Simulation summary

| Formula | Space group | Theory | ΔE$_{f}$ [eV/atom] | measured |
|---|---|---|---|---|
| HfRu$_{2}$Si$_{2}$ | I4/mmm | r²SCAN | -0.78 | - |
| YThGa$_{4}$ | P6/mmm | r²SCAN | -0.75 | - |
| In$_{2}$Pb$_{4}$Bi | R-3m | LDA | 0.02 | - |
| tellurium(IV) oxide | Fdd2 | r2SCAN+rVV10 | -1.10 | TeO2 (P41212): formation enthalpy -1.112 eV/atom (selected average of published calorimetric and EMF values) |
| CuTi$_{4}$N$_{3}$ | P6$_{3}$/mmc | r²SCAN | -1.47 | - |
| CaGe$_{2}$Br$_{6}$ | P-31m | r2SCAN+rVV10 | -1.10 | - |
| YBH | Cmcm | r2SCAN+rVV10 | -0.68 | - |
| TiNF | P4/nmm | r2SCAN+rVV10 | -2.40 | - |